Simulation summary

(10-10) BaPdO3 surface in P6_3mc, 9.8 Å slab by HSE -> calculated direct gap E_g,dir 3.631 eV
(100) YZrBi surface in P4/nmm, 4.3 Å slab by r²SCAN -> work function Φ 3.41 eV
Au4CuSn3 in P-6m2, substitutional Cd impurity at the Cu site, substituted fraction x = 1/4 by optB86b-vdW -> D(E) averaged from about 0.4 eV below to about 0.4 eV above E_F 0.391 states/eV per atom
Al6N4PSb in Cm, neutral vacant N site (site 3 of 4), supercell of 24 atoms by mBEEF -> D(E) averaged from about 0.4 eV below to about 0.4 eV above E_F 0.119 states/eV per atom
Co3Cu2 in Cm, neutral interstitial N atom, supercell of 30 atoms by GGA-PBEsol -> D(E) averaged from about 0.4 eV below to about 0.4 eV above E_F 1.018 states/eV per atom, spin polarization P close to the Fermi level -57.67 %, largest single-site spin moment (m_max) 1.674 μ_B
FeZn2Al6 in P31m, Li substituting for Zn, 1 in 12 by r²SCAN -> a-axis lattice constant 7.104 angstrom, unit cell dimension c 3.004 angstrom, mean dopant–neighbour distance over the 11 closest atoms 2.741 angstrom, relative change in volume per atom -0.030 %
hexagonal perovskite Ba5Ta4O15 by HSE -> a-axis lattice constant 5.789 angstrom, unit cell dimension c 11.86 angstrom, density 7.965 g cm⁻³, mean nearest-neighbour distance 2.091 angstrom, average nearest-neighbor distance around Ba (CN = 9) 2.852 angstrom; vs measured: a = 5.79, c = 11.802 Å (powder XRD)
cubic quadruple perovskite Mn7CdO12, neutral vacant Mn site (6-fold site), 40-atom simulation cell, with respect to the elemental phases by SOGGA (remark: doubtful: it includes the strain energy of another functional's geometry) -> formation enthalpy 2.86 eV